Calculated properties

[GGA-PBE] Si2Ge2H, 2D form, with F for the outermost H: calculated direct band gap = 0.585 eV
[rev-vdW-DF2] Ga2NaKTe4 (I422): CBM effective mass = 0.22 m₀
[DFT-LDA] Al2Ru (Fm-3m), (111) surface, 13.3 Å film: E_vac − EF = 4.71 eV
[GGA-PBEsol] Nb3Ta3CN2 (P3): volume per atom = 13.3 A^3/atom
[DFT-LDA] Sn5CdO6 (Pmm2), N_O (site 2 of 4), 16.7% N (remark: doubtful: the average over energy may be far from the value at the Fermi level itself, and can even change the other way): average DOS within approximately ±0.4 eV of the Fermi level = 0.163 states/eV per atom
[revPBE] (010)-oriented AlTiAs surface (Fdd2), 6.7 Å film: E_vac − EF = 3.85 eV
[DFT-LDA] L10 FeNi (P4/mmm): net magnetic moment μ = 1.57 μ_B/atom; vs measured: Fe0.5Ni0.5 (alloy, Fm-3m): saturation moment per atom = 1.56 μB (single crystal, 300 K, disordered, volume magnetization)
[GGA-PBE] WZrN2 (P-6m2), V_N^{0} (next to 3 W and 2 Zr), 32-atom cell, from the pure elements (remark: doubtful: it includes the strain energy of another functional's geometry): formation energy E_f = 1.36 eV
[PET-OMat-S (machine-learned potential)] Ga2AlMn6MgAs3 (P-6m2): isotropic shear modulus μ (Hill approximation) = 70.25 GPa, Hill-averaged Young's modulus = 175.2 GPa, elastic tensor component C11 = 244.0 GPa, elastic tensor component C12 = 84.85 GPa, elastic tensor component C13 = 41.00 GPa, elastic tensor component C33 = 225.1 GPa
[r²SCAN] WMoO6 (P4/nmm), V substituting for Mo, 1 in 4: unit-cell parameter a = 5.275 Å, lattice constant c = 8.041 Å, mean distance between the dopant and its 5 nearest neighbours = 1.833 Å, ΔV/V (per-atom volumes) = -0.721 %
[r²SCAN] (010)-oriented monoclinic hafnia surface, 10.4 Å film: EA = 1.49 eV; vs measured: HfO2 (phase not stated): electron affinity = 2.5 eV
[PBE+rVV10L] NbSnS2 (P63/mmc), Se substituting for S, 1 in 16 (remark: doubtful: it includes the strain energy of another functional's geometry): substitution energy = 0.56 eV
[GGA-PBEsol] LaNdTe6, V_Te^{0} (next to 2 Nd and 4 Te) in a sheet, 32-atom cell: vertical height h between the lowest and highest atoms = 9.303 Å, mean radial displacement of the defect's first coordination shell (positive outward) = 0.038 Å, maximum host-atom displacement = 0.077 Å
[r²SCAN] (11-20)-oriented Pd2ThH2 surface (P6/mmm), 4.6 Å film: average DOS within approximately ±0.2 eV of the Fermi level = 0.443 states/eV per atom
[GGA-PBEsol] NiAuO2 (P6_3/mmc): unit-cell parameter a = 2.924 Å, lattice constant c = 12.05 Å
[PET-OMAD-S (machine-learned potential)] (11-20)-oriented CrTaC2 surface (P-6m2), 3.6 Å film: surface energy σ = 2.18 J m⁻²
[GGA-PBEsol] (11-20)-oriented zinc silicon nitride surface (R3m), 7.6 Å film: E_vac − E_VBM = 5.57 eV
[HSE] tin, (111) thin film, about 8 Å thick (remark: doubtful: this k-mesh is coarse for a metal): E_vac − EF = 3.53 eV
[r²SCAN] wurtzite zinc sulphide: unit-cell parameter a = 3.805 Å, lattice constant c = 6.242 Å; vs measured: a = 3.82, c = 6.26 Å (wurtzite 2H, synthetic)
[GGA-PBE] GaInAl2O6 (R3): CBM effective mass = 0.33 m₀
[DFT-LDA] La2C2IBr, V_La^{0} (5-fold site) in a sheet, 24-atom cell, from the pure elements (remark: doubtful: it includes the strain energy of another functional's geometry): formation energy E_f = 5.03 eV
[r²SCAN+rVV10] S-phase Al2CuMg, V_Mg^{0}, 32-atom cell: average DOS within approximately ±0.4 eV of the Fermi level = 0.274 states/eV per atom
[DFT-LDA] CdTe (I-4m2), neutral Cd vacancy, under +0.75% of biaxial strain in the (001) plane, 32-atom cell, Te-rich: formation energy E_f = 1.48 eV
[r²SCAN+D3(BJ)-ATM] (110)-oriented chalcopyrite cadmium germanium arsenide surface, 8.4 Å film: calculated E_gap = 0.81 eV; vs measured: bulk CdGeAs2 (I-42d): band gap = 0.53 eV